DFT results

Within LDA, triclinic Mg7ReP4N12 (P1) (well-separated dopants) (remark: doubtful) is found to have a calculated max. energy gap near EF of 0.484 eV.

Within LDA, substitutional Ta on the Zr site in triclinic ZrBr2I2 (P-1) (1 of 6 replaced) is found to have a calculated max. energy gap near EF of 1.622 eV and a calculated HOMO-LUMO energy gap ΔEHL of 0.000 eV.

rhombohedral CuAlF6 (R-3) was studied in MS-PBEl, where its calculated max. energy gap near EF equals 6.327 eV and its calculated HOMO-LUMO energy gap ΔEHL equals 1.829 eV.

A neutral Cd vacancy (site 2 of 2) in Cd4Sn5GeO16 (P-1) (26-atom cell) was studied in RS-DDH, where its calculated max. energy gap near EF equals 2.436 eV, its calculated HOMO-LUMO energy gap ΔEHL equals 2.436 eV, its total spin magnetic moment of the cell equals 2 μB and its largest local spin magnetic moment μ_spin equals 0.854 μB.

Within HSE06, substitutional P on the O site in tetragonal Ba2OTe (P4/nmm) (1 of 8 replaced) is found to have a calculated max. energy gap near EF of 1.349 eV, a calculated HOMO-LUMO energy gap ΔEHL of 1.349 eV, a total spin magnetic moment of the cell of 1 μB and a largest local spin magnetic moment μ_spin of 0.311 μB. Measurements on undoped Ba2OTe (P4/nmm) find a band gap of 2.93 eV (single crystal, optical absorption edge).

Substitutional S on the O site (5-fold site) in layered perovskite NaLaTiO4 (3.12% S substitution) was studied in r2SCAN+D3(BJ), where its calculated max. energy gap near EF equals 2.731 eV and its calculated HOMO-LUMO energy gap ΔEHL equals 2.731 eV.

Y substituting for Th in Th3As4 (I-43d) (1 in 12) was studied in r2SCAN-L, where its calculated max. energy gap near EF equals 0.474 eV and its calculated HOMO-LUMO energy gap ΔEHL equals 0.000 eV. As measured, undoped Th3As4 (I-43d) has a band gap of 0.43 eV (experimental value quoted from the Gmelin handbook).

Substitutional Ge on the Si site in high-pressure clinoenstatite (MgSiO3) (C2/c) (1 of 12 replaced) was studied in r²SCAN, where its calculated max. energy gap near EF equals 5.216 eV and its calculated HOMO-LUMO energy gap ΔEHL equals 5.216 eV. Experimentally, undoped MgSiO3 (enstatite, Pbca) has a band gap of 8.8 eV (300 K, normal-incidence specular reflectance).